First-principles data

According to PET-OMAD-S+D3(BJ) (machine-learned potential), half-Heusler TiIrAs in F-43m (-1% biaxial strain in the (001) plane) has a cell volume per atom of 16.4 Å³/atom. According to CAM-B3LYP, In4Al3As2P5 in R3m has a cell volume per atom of 24.1 Å³/atom. At the LDA level, Cs2RbKS2 in P-4m2 shows a calculated E_gap of 1.65 eV. At the PBEsol level, BAl2N3 in Cc (biaxial ε∥ = +2%, (100) plane) shows a static k value of 10.0. According to SCAN+rVV10, GaAl3N2As2 in Cmm2 has a N(E) within ~0.4 eV of EF of 0.137 states/eV per atom. At the HSE06 level, Ga5N2P2As in Imm2 shows a calculated min. direct gap of 1.334 eV. According to GFN1-xTB (tight binding), GeCSi6 in Pm has a N(E) within ~0.4 eV of EF of 0.125 states/eV per atom, a highest phonon frequency at q = 0 for the cell used in the calculation of 578.7 1/cm and a GeSi3–CSi3 mixing energy (P2/m endmembers as reference) of 13.94 meV per atom. According to r2SCAN, Ca2CdZnSe4 in Amm2 has a mh* (harmonic average over directions) of 1.599 mₑ. At the TASK level, Ga5P2Sb3 in I-4m2 (fixed Al5P2Sb3 cell) shows a calculated E_gap of 0.85 eV. Experimentally, GaP0.40Sb0.60 (alloy, zinc blende, F-43m) has a band gap of 1.04 eV (film, 300 K, spectroscopic ellipsometry). At the LDA level, AgAlGeO4 in I-4 (remark: doubtful: it includes the strain energy of another functional's geometry) shows a ΔEf of -2.00 eV/atom. According to HSE12, BaCaO2 in P4/mmm has a frequency of the lowest Γ-point optical mode (negative values denote imaginary frequencies) of -182.6 1/cm. At the r2SCAN level, CdHg5S2Se4 in P1 (+1% biaxial strain in the (001) plane) shows a unit-cell parameter a of 7.524 Å, a b lattice parameter of 7.528 Å, a lattice constant c of 7.419 Å, a volumetric mass density of 7.270 g/cm^3, an average nearest-neighbor distance of 2.607 Å and a shortest Se–neighbor distance in the first coordination shell of 2.667 Å. At the HSE06+D3(BJ) level, AsF4 in P1 (pressure: 4.5 GPa) shows a frequency of the lowest Γ-point optical mode (negative values denote imaginary frequencies) of 24.65 1/cm. According to SevenNet-l3i5 (machine-learned potential), scheelite-type HfGeO4 has a cell volume per atom of 10.6 Å³/atom. In the lab, HfGeO4 (I41/a) shows a volume of 10.34 Å³/atom (diffraction). At the PBEsol+SOC level, RbCo2P2 in I4/mmm shows a N(E) within ~0.2 eV of EF of 0.462 states/eV per atom. According to LDA, CdZn4Se4Te in R3m (biaxial ε∥ = -0.8%, (11-20) plane) has a calculated E_gap of 0.00 eV. At the SevenNet-0 (machine-learned potential) level, CrMnCoSi in F-43m shows a bulk modulus of 178 GPa. According to MACE-MPA-0 (machine-learned potential), MgAuAgIn in F-43m (remark: without LO-TO splitting) has a highest-frequency Γ mode without LO–TO splitting of 185 1/cm. At the rVV10 level, Nb4C2SeSTe2 in Cm (biaxial ε∥ = +1.5%, (100) plane) (remark: without LO-TO splitting) shows a highest-frequency Γ mode without LO–TO splitting of 539 1/cm. At the PET-OMAD-S+D3(BJ) (machine-learned potential) level, La3ScS6 in P3m1 shows a single-crystal elastic constant C44 of 32.44 GPa, an isotropic Poisson ratio (VRH) of 0.386, a polycrystalline longitudinal elastic wave velocity vl of 4.278 km/s, a polycrystalline shear wave velocity of 1.841 km/s and a θD^el of 217.3 K. At the PBEsol level, NaInTe2 in P-3m1 shows a θD^el of 177.4 K. According to SevenNet-0 (machine-learned potential), MoNiCu in P-6m2 has a cell volume per atom of 12.8 Å³/atom. According to r2SCAN, WMnRuAl in F-43m has a ΔEf of -0.28 eV/atom. According to r2SCAN, Pb3CdSe4 in C2/m (remark: doubtful) has a static k value of 121.3. At the rVV10 level, TaWS2Te2 in P3m1 shows a calculated E_gap of 0.00 eV. At the HSE06 level, LuMnNO in P4/mmm (remark: not the ground state; doubtful) shows a calculated E_gap of 0.54 eV. At the r2SCAN level, HfO2 in C2/m (remark: doubtful: two programs disagree under PBEsol) shows a unit-cell parameter a of 6.068 Å and a b lattice parameter of 8.866 Å. According to PBEsol, PbZn3S4 in P-43m (remark: without LO-TO splitting) has a highest-frequency Γ mode without LO–TO splitting of 298 1/cm. According to MVS, ZnSb2 in Immm (on the lattice of MgSb2) has a N(E) within ~0.2 eV of EF of 0.377 states/eV per atom. At the r2SCAN level, Ti2Co3NiAl6 in I4mm (at 1.5 GPa) (remark: without LO-TO splitting) shows a highest-frequency Γ mode without LO–TO splitting of 395 1/cm. At the PBEsol level, Ga3NP2 in Pmm2 shows a frequency of the lowest Γ-point optical mode (negative values denote imaginary frequencies) of 77.13 1/cm. According to r2SCAN, Zn3S2Te in I-4m2 (+1.2% biaxial strain in the (001) plane) has an E(ε) − E(0) of 1.566 meV per atom and an avg. in-plane stress (+ = tension) of 1.003 GPa.